Simulation summary

LDA predicts that monoclinic ordered Ge1.5Si1.5N4 in Pm (+1.6% biaxial strain in the (010) plane, other dimensions held) has a calculated energy gap of 3.0 eV. GGA-PBEsol gives rhombohedral PbPtAs2 in R3m (at 4 GPa) an atomic volume of 25 Å^3/atom. MACE-MPA-0 (machine-learned potential) gives an atomically thin sheet of stannic sulfide (+2% uniaxial strain along a shortest lattice vector) a strain energy per atom of 3.005 meV per atom and a uniaxial stress as force per unit width (positive for tension) of 1.180 N/m. LDA gives rhombohedral Mg2Zn3S3Se2 in R3m an atomic volume of 21 Å^3/atom. In experiments on unstrained GeO2 (amorphous), the density is 3600 kg/m³. GGA-PBE gives monoclinic germanium(IV) oxide in C2/c (+0.8% biaxial strain in the (001) plane) a cell parameter a of 9.315 Å, a cell length b of 5.105 Å, a unit cell dimension c of 9.237 Å, a density of 3.448 g/cm3, an average nearest-neighbor distance of 1.752 Å and a minimum first-shell coordination distance d_min of Ge of 1.736 Å. PET-OMat-S (machine-learned potential) predicts that trigonal MgCd5Se3Te3 in P3m1 (remark: without LO-TO splitting) has an ω_max(Γ) of 245 1/cm. PBE+D3 gives monoclinic In3Ga2AlN6 in Cm an electron effective mass of 0.11 m₀. Experiment gives unstrained SiC (24-layer polytype, R3m) a volume of 10.37 Å³/atom (diffraction). MEAM (force field) gives 24R-carborundum (-2.4% biaxial strain in the (0001) plane) an atomic volume of 10 Å^3/atom.